Computed values

crystal, symmetry, system, experiment, functional, remark, result
LuScB2O6, "R-3, #148", -, -, PBEsol, -, calculated band gap 4.45 eV
Y3Sc2InN6, "C2/m, #12", -, -, TPSSh, -, calculated band gap 1.35 eV
LaSc2In3, "P4/mmm, #123", -, -, WC, -, density of states within about 0.2 eV of the Fermi level 0.670 states/eV per atom
KLaBaF6, "P-6, #174", keeping the KLaPbF6 lattice, -, r2SCAN, without LO-TO splitting, highest zone-center phonon 416 cm-1
Cd2STe, Pmn21, at 2 GPa, -, r2SCAN+D3(BJ)+SOC, -, volume 28.3 Å³/atom
Rh, R-3m, -, "Rh (Fm-3m): plasma energy 4.16 eV (from infrared Drude fit, optical), plasma energy 5.19 eV (from infrared Drude fit, optical), product of resistivity and mean free path 4.5 10⁻¹⁶ Ω m² (film, by Fuchs' model, Fuchs-Sondheimer fit of resistivity against thickness)", r2SCAN+D3(BJ), -, "density of states within about 0.2 eV of the Fermi level 1.444 states/eV per atom; mean Fermi velocity 4.188 10⁵ m/s; Drude plasma energy (mean over directions) 8.203 eV; Drude plasma energy (in the basal plane) 8.335 eV; Drude plasma energy (along c) 7.931 eV; resistivity times mean free path, ρλ (mean over directions) 4.092 10⁻¹⁶ Ω m²"
ordered RuGe0.4Si0.6, "P4/mmm, #123", -, -, r2SCAN+rVV10, -, formation energy -0.49 eV/atom
Zn7P, "Fm-3m, #225", -, -, MS2, -, calculated band gap 0.00 eV
Sc6AlN7, "I4/mmm, #139", -, -, PET-OMAD-S (machine-learned potential), -, volume 10.8 Å³/atom
ordered BeGeP1.5As0.5, "C2, #5", -, -, HSE06, -, electron effective mass 0.35 m_e
TiReSeTe3, "P3m1, #156", -, -, r2SCAN+rVV10+SOC, -, "density of states within about 0.2 eV of the Fermi level 0.493 states/eV per atom; largest orbital moment on one atom, in size 0.092 μB"
SnGeSeTe, R3m, +1.5% biaxial strain in the (0001) plane, -, PET-OMAD-S (machine-learned potential), -, volume 26.7 Å³/atom
ZnGeSb, "P-3m1, #164", -, -, PBEsol, -, volume 26.0 Å³/atom
Hf2RuCu, "Fm-3m, #225", uniaxial [110] strain of -1.6%, -, PET-OMAD-S (machine-learned potential), -, volume 16.5 Å³/atom
BaRa2PbF8, P4/mmm, -, -, HSE06, -, volume 20.2 Å³/atom
BaSr2NiO4, "C2/c, #15", -, -, r2SCAN50, -, calculated band gap 6.87 eV
Y2SbTe, "R-3m, #166", -, -, PET-MAD-S 1.6 (machine-learned potential), -, bulk modulus 58 GPa
CuGeAsTe, "R3m, #160", -, -, PBEsol, -, elastic constant C13 44.20 GPa; elastic constant C33 108.4 GPa; elastic constant C44 25.05 GPa; Poisson's ratio (Hill average) 0.367; longitudinal speed of sound in a polycrystal 3.923 km/s; transverse speed of sound in a polycrystal 1.797 km/s
YPdIn, P-62m, -, -, HSE06, -, density of states within about 0.4 eV of the Fermi level 0.488 states/eV per atom; highest zone-centre vibration of the computed cell 174.8 cm⁻¹
CsNaCdSe2, "I-4m2, #119", -, -, PBEsol, -, hole mass (harmonic mean over directions) 0.459 m_e; shear modulus (Hill average) 12.04 GPa; Young's modulus (Hill average) 30.45 GPa; elastic constant C11 47.70 GPa; elastic constant C12 12.31 GPa
ordered W0.5Mo0.5S1.75Se0.25, "P3m1, #156", (0001)-plane biaxial strain: +0.75%, -, rVV10, -, volume 19.1 Å³/atom
SrIrRhO6, "P312, #149", -, -, PBEsol, -, calculated band gap 0.00 eV
TaVGa, "Imma, #74", "(100)-plane biaxial strain: +1%, cell clamped out of plane", -, PBEsol, -, lowest optical phonon at the zone centre (negative if imaginary) 102.5 cm⁻¹
IrSF, "P3m1, #156", -, -, GW (G0W0@r2SCAN), -, calculated band gap 2.50 eV
Ta2Nb3WC6, P3m1, -, -, PBEsol, without LO-TO splitting, highest zone-center phonon 685 cm-1
Hg3SSe2, "P3m1, #156", -, -, LDA, -, volume 27.0 Å³/atom
L21 TaNi2Al, -, (001)-plane biaxial strain: +0.5%, -, HSE06, -, volume 13.1 Å³/atom
La3YO8, Cm, -, -, vdW-DF-cx, doubtful: it includes the strain energy of another functional's geometry, energy of mixing from LaO2 and YO2 in the Amm2 structure 1.267 meV/atom
BiSO3F, "P21/m, #11", -, -, N12, -, volume 17.3 Å³/atom
chalcopyrite ZnGeP2, -, (001)-plane biaxial strain: -1.5%, "unstrained ZnGeP2 (chalcopyrite, I-42d): band gap 2.2 eV (298 K)", AM05, -, calculated band gap 1.07 eV
ordered Ge0.8Sn0.2, "R3m, #160", -, -, MACE-MPA-0 (machine-learned potential), without LO-TO splitting, highest zone-center phonon 252 cm-1
CsCaBN2, I-4m2, -, -, PBEsol, -, formation energy -0.50 eV/atom